DFT results

Task: estimate the LDA result for TlHF2 in R-3m.
Answer: direction-averaged hole mass m_h (harmonic mean) 3.180 m₀

Q: What does LDA give for PbZnAg2S4 in I-4?
A: The atomic volume is 22 Å3/atom.

Q: What does PBEsol give for cubic CaCsBr3?
A: The atomic volume is 36 Å3/atom.

Q: What does r²SCAN+D3(BJ)-ATM give for NbAlSr2O6 in Fm-3m?
A: The atomic volume is 12 Å3/atom.

Q: What does HSE06 give for ordered AlP0.5Sb0.5 in P3m1 (+3% biaxial strain in the (0001) plane, other dimensions held)?
A: The computed min. direct gap is 0.722 eV, the strain energy is 21.61 meV/atom and the mean in-plane stress (negative in compression) is 4.428 GPa.

Task: estimate the r²SCAN result for Cu4W in R-3m.
Answer: DOS within ~0.2 eV of E_F 0.413 states/eV per atom

Q: What does PET-MAD-S 1.6+D3(BJ) (machine-learned potential) give for RuTaAs in F-43m (remark: without LO-TO splitting)?
A: The highest optical phonon frequency at Γ is 253 cm^-1.

Q: What does r²SCAN give for Ba2AlNbO6 in P4/mmm?
A: The computed min. direct gap is 1.141 eV.

Q: What does HISS give for Zn6S2Te3Se in P1?
A: The computed bandgap is 2.6 eV.

Task: estimate the HISS+SOC result for Ag3Te in Pm-3m.
Answer: atomic volume 20 Å3/atom

Task: estimate the WC result for ordered Si0.5Ge0.5 in P-3m1 (-1.5% biaxial strain in the (0001) plane).
Answer: strain energy 6.307 meV/atom and mean in-plane stress (negative in compression) -3.205 GPa

Task: estimate the HSE06 result for Ca3Al2As4 in C2/c.
Answer: wavenumber of the lowest-lying optical phonon at the Brillouin zone centre (negative if imaginary) 73.30 cm^-1

Task: estimate the PBEsol result for FeSeS in Pmn2_1 (+0.75% shear strain between [010] and [001]).
Answer: wavenumber of the lowest-lying optical phonon at the Brillouin zone centre (negative if imaginary) 164.4 cm^-1, lattice thermal conductivity (κ_xx + κ_yy + κ_zz)/3 at 300 K 30.25 W/m·K and average lattice thermal conductivity of the isotopically pure crystal at 300 K 33.86 W/m·K

Task: estimate the r²SCAN result for Ca4NiPt3Ga2 in Cm.
Answer: mean Ni–neighbor distance (10 nearest neighbors) 2.864 Å and mean Pt–neighbor distance (10 nearest neighbors) 2.898 Å

Q: What does PBEsol+DMFT give for RuTi3 in Fm-3m?
A: The computed bandgap is 0.0 eV.

Task: estimate the r²SCAN result for Ba3Hf2PbO9 in P-3m1.
Answer: E_f -3.1 eV per atom

Task: estimate the HSE06 result for Mg3BeSe2Te2 in Pmm2.
Answer: wavenumber of the lowest-lying optical phonon at the Brillouin zone centre (negative if imaginary) 42.78 cm^-1

Task: estimate the r²SCAN result for PbGe2Si5 in Pmm2.
Answer: wavenumber of the lowest-lying optical phonon at the Brillouin zone centre (negative if imaginary) 55.04 cm^-1

Task: estimate the SevenNet-l3i5 (machine-learned potential) result for InMn2AgTe4 in I-42m.
Answer: wavenumber of the lowest-lying optical phonon at the Brillouin zone centre (negative if imaginary) 43.57 cm^-1

Task: estimate the PBEsol result for AlSc2 in I4/mmm.
Answer: basal-plane resistivity due to electron-phonon scattering at 300 K 35.81 micro-ohm cm, 300 K lattice-scattering resistivity along c 55.76 micro-ohm cm, electron-phonon coupling strength λ 0.330 and electronic MFP λ_e (T = 300 K) 4.177 nm

Task: estimate the r²SCAN result for Ga2AlAs3 in I-4m2.
Answer: atomic volume 23 Å3/atom

Q: What does GW (G0W0@HSE06) give for AuScGe in F-43m (-1.6% uniaxial strain along [111])?
A: The computed bandgap is 0.4 eV.

Q: What does r²SCAN give for Pb2Zr2CGe3 in Pmm2?
A: The computed bandgap is 0.0 eV.

Q: What does HSE06 give for ordered Cd0.75Hg0.25TlCl in I-42m (+1.2% biaxial strain in the (001) plane) (remark: doubtful)?
A: The DOS within ~0.4 eV of E_F is 0.085 states/eV per atom.

Q: What does LDA give for SnZnCuNaSe4 in I-4 (remark: doubtful: it includes the strain energy of another functional's geometry)?
A: The E_f is -0.5 eV per atom.

Task: estimate the HSE06 result for Sn2Pd in Pnnm.
Answer: E_f -0.4 eV per atom
Experiment gives Sn2Pd (I41/acd) a formation enthalpy of -150 kJ/mol (at 300 K, by direct drop calorimetry).

Q: What does PBEsol give for In2Pd in P4/mmm?
A: The computed bandgap is 0.0 eV.

Q: What does PBEsol give for WTi2 in I4/mmm (+3% biaxial strain in the (001) plane)?
A: The DOS within ~0.2 eV of E_F is 1.791 states/eV per atom, the mean Fermi speed is 2.486 10⁵ m/s, the strain energy is 15.82 meV/atom and the mean in-plane stress (negative in compression) is 4.474 GPa.

Task: estimate the PBEsol result for AgYO2 in P6_3/mmc (at 8 GPa).
Answer: static dielectric constant 10

Task: estimate the SevenNet-l3i5 (machine-learned potential) result for CaYLiS3 in C2/m (remark: without LO-TO splitting).
Answer: highest optical phonon frequency at Γ 386 cm^-1

Task: estimate the PBEsol result for ordered Rb0.5K0.5AsF4 in C2 (remark: doubtful).
Answer: direction-averaged hole mass m_h (harmonic mean) 7.679 m₀

Q: What does rMS-RPBEl give for TiSe2 in Pbcn (-2.4% biaxial strain in the (001) plane, other dimensions held) (remark: doubtful)?
A: The DOS within ~0.4 eV of E_F is 0.384 states/eV per atom.